Calculated properties

When Re1 S2 Se2 V1 (P-6m2) is calculated with DFT (PBEsol), the DOS within ~0.2 eV of EF is 0.669 states/eV per atom, the spin polarisation near the Fermi level is -21.77 % and the highest spin moment of any atom is 0.932 μ_B.
When SiC (3C, F-43m) is measured, the smallest direct gap is 6.0 eV (298 K). We ran DFT (PBEsol) on 8H-SiC (started as P63mc (form 1)) and found that its calculated minimum direct band gap is 2.745 eV.
We ran PBE+rVV10L on ZrPtS4 (P2/m) (-3% biaxial strain in the (100) plane, other dimensions held) and found that its hole conductivity effective mass (directional harmonic mean) is 0.474 m0.
When fct CoPt is calculated with DFT (PBEsol), the longitudinal wave velocity of the polycrystalline aggregate is 5.081 km/s, the transverse wave speed cT in a polycrystalline solid is 2.784 km/s and the Debye temperature (elastic) is 393.6 K.
When Co1 Fe2 Pd1 (P4/mmm) is calculated with DFT (r2SCAN), the magnetization M is 2.09 μB/atom.
When Co1 Pd2 Si6 (Immm) is calculated with LAK, the N(EF) is 0.142 states/eV per atom.
We ran DFT (PBEsol) on Mn2 S1 Te1 (Pm) (+1.5% uniaxial strain along [100]) and found that its b-axis lattice constant is 4.008 angstrom, its c is 6.978 angstrom, its ρ is 5.114 g/cm3, its nearest-neighbor distance averaged over all atoms is 2.371 angstrom, its shortest center-to-vertex distance in the Mn coordination polyhedron is 2.268 angstrom and its distance from Mn to its farthest first-shell neighbor is 2.329 angstrom.
When GeSi3O8 (P3) (+2.4% biaxial strain in the (0001) plane) is calculated with PET-OMAD-S (machine-learned potential), the cell volume per atom is 17.0 Å³ per atom.
When Mg4CuGaO6 (P2/m) (at 4 GPa) is calculated with hybrid DFT (HSE06), the calculated Eg is 2.17 eV.
When Al1 B1 N1 P1 (P3m1) is calculated with DFT (PBEsol) (remark: without LO-TO splitting), the top zone-centre optical mode is 853 cm-1.
Experiment gives unstrained MoN (P63mc) a band gap of 0 eV (a metal, no gap). When delta-MoN (P6_3mc) (+3% uniaxial strain along [0001], other dimensions held) is calculated with MS2, the calculated Eg is 0.00 eV.
We ran RPBE on a two-dimensional (2D) nanosheet of In1 Sc1 Se3 (remark: doubtful) and found that its valence band maximum below the vacuum level is 4.83 eV.
When Ge1 Mg2 O6 Si1 (R3) is calculated with DFT (LDA) (remark: doubtful: it includes the strain energy of another functional's geometry), the formation enthalpy is -2.71 eV/atom.
When MnP-type IrSi (Pnma) (at 5 GPa) is calculated with DFT (r2SCAN), the DOS within ~0.2 eV of EF is 0.335 states/eV per atom.
We ran DFT (PBEsol) on C2 Si1 Sn1 (Pmm2) and found that its DOS within ~0.2 eV of EF is 0.344 states/eV per atom.
When C5 Si4 Sn1 (P3m1) is calculated with WC, the calculated minimum direct band gap is 2.155 eV.